Calculated properties

PBEsol gives TaZnAl [P4/nmm, #129] (using the TaAuAl cell parameters) a density of states within about 0.2 eV of the Fermi level of 0.485 states/eV per atom, a Drude plasma energy (mean over directions) of 5.000 eV, a Drude plasma energy (in the basal plane) of 5.556 eV, a Drude plasma energy (along c) of 3.642 eV, a resistivity times mean free path, ρλ (mean over directions) of 12.06 10⁻¹⁶ Ω m² and a resistivity times mean free path, ρλ (in the basal plane) of 9.802 10⁻¹⁶ Ω m². LDA predicts that Li₄NBr [R3̄m, #166] (remark: doubtful) has a hole mass (harmonic mean over directions) of 0.932 m_e. PBEsol gives Rb2ZrF6 [Fm-3m] a volume of 19.0 Å³/atom. Experiment gives Rb2ZrF6 (P-3m1) a volume of 17.60 Å³/atom (diffraction). PET-OMat-S (machine-learned potential) gives CdSiPBi [I2₁2₁2₁, #24] (remark: without LO-TO splitting) a highest zone-center phonon of 393 cm-1. PBEsol predicts that Cs2Pd3Se4 [Fmmm] has a highest zone-centre vibration of the computed cell of 253.9 cm⁻¹. HSE06 gives AgCd₂GaTe₄ [I4̄2m, #121] a calculated band gap of 1.35 eV. PBEsol gives YLa [P3̄m1, #164] an elastic constant C44 of 13.12 GPa, a Drude plasma energy (mean over directions) of 3.795 eV, a Drude plasma energy (in the basal plane) of 3.708 eV, a Drude plasma energy (along c) of 3.965 eV, a resistivity times mean free path, ρλ (mean over directions) of 11.15 10⁻¹⁶ Ω m² and a resistivity times mean free path, ρλ (in the basal plane) of 12.08 10⁻¹⁶ Ω m². r2SCAN predicts that Ba₂La₂AsP [Imma, #74] has a density of states within about 0.4 eV of the Fermi level of 0.856 states/eV per atom. HSE12s predicts that TiWVC₃ [P3m1, #156] ((101̄0) in-plane biaxial strain of +1%) (remark: without LO-TO splitting) has a highest zone-center phonon of 706 cm-1. r2SCAN+D3(BJ) predicts that ScSb3SeTe5 [Pm] has an electron effective mass of 0.26 m_e. LC-ωPBE+SOC gives trigonal silver dicyanamide (AgC₂N₃) (ε_[11̄00] = +1%, uniaxial) a calculated smallest direct gap of 9.695 eV. PBEsol gives Cu₂ZnSiS₃Te [Cm, #8] (remark: without LO-TO splitting) a highest zone-center phonon of 473 cm-1.